DFT results

DFT-LDA predicts that Ba substituting for La in Mg2LaTaO6 (R-3) (1 in 4) has a total spin moment per cell of 1 μ_B and a highest spin magnetic moment among all atomic sites of 0.081 μ_B.

rev-vdW-DF2 gives neutral H in an interstitial position in LiNbO3-type lithium metatantalate (40-atom cell, from the pure elements) (remark: doubtful: it includes the strain energy of another functional's geometry) a formation energy of 1.5 eV.

r²SCAN gives an In-on-Cd substitution in a sheet of cadmium dibromide (CdBr$_2$) (1 in 12) a computed largest E$_g$ near the Fermi energy of 2.283 eV and a computed HOMO-LUMO energy gap ΔE$_{HL}$ of 0.522 eV.

optB88-vdW predicts that Y$_2$Al$_5$In (I4/mmm) has a computed bandgap of 0.0 eV.

GGA-PBEsol gives cesium manganese triiodide (CsMnI$_3$) (P6$_3$/mmc) a highest spin magnetic moment among all atomic sites of 4.553 μ_B. As measured, it has an ordered moment of 3.7 μB (powder, for Mn, neutron diffraction).

revPBE predicts that PtFeCo$_3$Ni$_3$ (C2/m) has a magnetic moment of 1.3 μB per atom.

PET-OMAD-S (machine-learned potential) gives a neutral Al-on-Ru antisite (8-fold site) in Ru3Rh2NiAl6 (C2/m) (24-atom cell, from the pure elements) a formation energy of 1.2 eV.

PBE+D3(BJ) predicts that an ultrathin sheet of Bi$_4$Sb$_2$Te$_9$ (C2/m) (1 layer) has a ΔH$_f$ of -0.1 eV per atom.

DFT-LDA gives the neutral N self-interstitial in beta-trigermanium tetranitride (P6$_3$/m) (28-atom cell) a computed largest E$_g$ near the Fermi energy of 0.686 eV and a computed HOMO-LUMO energy gap ΔE$_{HL}$ of 0.121 eV.

GGA-PBEsol predicts that a sheet of B2CTe (remark: doubtful) has an E$_{vac}$ − E$_F$ of 3.0 eV.

r²SCAN gives a (010) slab of demicheleite-(I) (bismuth thioiodide) (8.3 Å film) an EA of 3.9 eV. When BiSI (Pnma) is measured, the electron affinity is 4.3 eV (film, nanostructure, UPS ionisation energy minus optical gap).

GGA-PBE gives a neutral O vacancy (next to 1 Al and 2 Nb) in aluminum orthoniobate (AlNbO$_4$) (Cmmm) (under +2% of biaxial strain in the (001) plane ({001} on the underlying tetragonal axes), 24-atom cell) an average outward displacement of the defect's nearest neighbors of 0.329 Å and a largest displacement of a host atom of 0.360 Å.